Lu6Ge4O17 in #13 by DFT-HSE06 => average volume per atom 13.7 Å³ per atom [measured: volume = 13.47 Å³/atom (diffraction)]
AlYGeO5 in #55, (121)-oriented surface by DFT-r2SCAN => surface energy σ 1.53 J m⁻²
Ir2NiTi in #123 by the bands' velocities (r2SCAN, with PBEsol's spin-orbit correction) => ħω_p (r2SCAN, incl. any SOC correction) 4.96 eV
Sc2CdSe4 in #227, start: r²SCAN by GW (G0W0 from r2SCAN) => calculated band-gap energy 1.85 eV
V11NiO18 in #1 by r2SCAN, from the optical spectrum => plasma frequency ωp of the free electrons 0.52 eV
CuHf2Si4 in #63, (010)-oriented surface by DFT-r2SCAN => surface energy σ 1.83 J m⁻²
zirconium pentatelluride in #63 by vdW-DF3-opt2 => average volume per atom 33.2 Å³ per atom
ErNi2Ge2 in I4/mmm by DFT-r2SCAN => ρ0λ 10.9 10⁻¹⁶ Ω m², ρλ figure of merit along the optimum axis 8.8 10⁻¹⁶ Ω m², resistivity × electron MFP, worst axis 12.4 10⁻¹⁶ Ω m², signed spin polarisation of the current (majority +, minority −) 0.00 %
Sc2GeTe4 in #12 by DFT-HSE06 => calculated band-gap energy 1.37 eV
β-beryllium hydroxide by r2SCAN, averaged at 300 K, over all directions => direction-averaged hole mass 4.16 m0
Sn2MgO5 in #63 by DFT-r2SCAN => interband spacing to the next-higher band at the electron band edge 2.27 eV, minimum VB1–VB2 splitting over states near the VBM 0.14 eV, mh* along the lightest direction 0.72 m0, mh* along the heaviest direction 16.27 m0, energy separation between the VBM and the opposite-spin valence band edge 0.00 eV, vertical energy spacing from the valence band edge to the next band below 0.35 eV
MgAl2GeN4 in Pmn21 by DFT-r2SCAN => electron density-of-states effective mass 0.29 m0, hole density-of-states effective mass 1.89 m0, closest approach in energy of the next band to the lowest conduction band in the vicinity of the CBM 1.88 eV, electron effective mass in the lightest direction 0.29 m0, electron effective mass in the heaviest direction 0.31 m0, absolute CBM offset between spin channels 0.00 eV